Sr₃Mg₂Ag₂Bi₄ [P3̄m1]
functional: PET-OMat-S (machine-learned potential)
volume: 32.0 Å3/atom

Ti₄IrNi₃ [R3̄m], +1.6% equibiaxial strain in (0001)
functional: PET-OMat-S (machine-learned potential)
volume: 14.2 Å3/atom

ordered Al₀.₅In₀.₅ [Pmmn]
functional: PBEsol
volume: 22.3 Å3/atom

Mg₂CrTaN₄ [P2/m], uniaxial strain ε = -0.75% along [100]
functional: HSE06
volume: 9.9 Å3/atom

PdRu₆Sn₄ [P3m1]
functional: r2SCAN
remark: doubtful
volume: 17.0 Å3/atom

PuOs2Sn2 [I4/mmm]
functional: PET-OMat-S (machine-learned potential)
volume: 21.9 Å3/atom

Si₄Ge₇C₅ [Pm]
functional: r2SCAN
volume: 15.8 Å3/atom

ordered In₀.₇₅Al₀.₂₅Sb₀.₅As₀.₅ [P3m1]
functional: r2SCAN
volume: 30.3 Å3/atom

ZnGeO₃ [R32]
functional: r²SCAN+rVV10
volume: 9.7 Å3/atom

Ga5Al2P3Sb4 [R3m], +3% biaxial strain in the (0001) plane
functional: MACE-MPA-0 (machine-learned potential)
volume: 26.8 Å3/atom

Ti₃Cu [Pm3̄m], +0.5% equibiaxial strain in (110)
functional: PBEsol
volume: 15.1 Å3/atom
experiment: unstrained Ti3Cu (P4/mmm): volume 15.53 Å³/atom (diffraction)

ScTiO₃ [Pmn2₁]
functional: r2SCAN
volume: 9.8 Å3/atom

MoCoSi [P4/nmm]
functional: HSE06
volume: 12.3 Å3/atom

Mg2MoO5 [Cmcm], at 5 GPa
functional: MACE-MPA-0 (machine-learned potential)
volume: 11.9 Å3/atom

CO₂ [P4₂/mnm], 4 GPa
functional: LDA
volume: 10.4 Å3/atom
experiment: CO2 (Pa-3) at ambient pressure: volume 14.82 Å³/atom (150 K, diffraction)

K₃SbO₄ [P4̄3n], -1.5% equibiaxial strain in (001)
functional: HSE06
volume: 20.5 Å3/atom

Ta₂IrNi₈ [C2/m], +1.5% equibiaxial strain in (001)
functional: r2SCAN
volume: 12.2 Å3/atom

Rh5Cu2 [Immm]
functional: r2SCAN
volume: 13.2 Å3/atom

Mg₆NiGa₂ [P6̄2m]
functional: MS1
volume: 18.8 Å3/atom

Ga₈N₄P₂SbAs [Cm]
functional: HSE06
volume: 16.7 Å3/atom

FePd₄Zn [P4/mmm]
functional: PET-OMat-S (machine-learned potential)
remark: not the ground state
volume: 14.6 Å3/atom

Ti₄Mo [I4/m], uniaxial strain ε = +1% along [100]
functional: PET-OMat-S (machine-learned potential)
volume: 16.9 Å3/atom

ScPdCu₃Ni [R3m], +1.5% equibiaxial strain in (0001)
functional: PET-OMat-S (machine-learned potential)
volume: 13.7 Å3/atom

B2 VRu [Pm-3m], +2.4% uniaxial strain along [111]
functional: SCAN
volume: 13.2 Å3/atom
experiment: unstrained VRu (Pm-3m): volume 13.50 Å³/atom (diffraction)

InSe [I4/mmm], +1% equibiaxial strain in (001)
functional: LDA
volume: 23.8 Å3/atom

TaAs [Fm3̄m]
functional: AM05+SOC
volume: 17.6 Å3/atom

Ir₂ZnAl [P4₂/mmc]
functional: r2SCAN
volume: 13.5 Å3/atom

TaAg₈ [I4/mmm], 2 GPa
functional: GFN1-xTB (tight binding)
volume: 18.1 Å3/atom

ordered Cd₀.₁₂₅Hg₀.₈₇₅Te [C2/m]
functional: PET-MAD-S 1.6 (machine-learned potential)
volume: 29.7 Å3/atom

hexagonal perovskite BaNiO₃, +1% equibiaxial strain in (112̄0)
functional: PET-OMAD-S+D3(BJ) (machine-learned potential)
volume: 12.8 Å3/atom
experiment: unstrained BaNiO3 (P63/mmc): volume 13.20 Å³/atom (diffraction)

C₇H₆N₄Te [P1̄]
functional: HSE06+D3
volume: 11.8 Å3/atom

Co₄AgFe [Pmm2]
functional: MACE-MPA-0 (machine-learned potential)
volume: 12.4 Å3/atom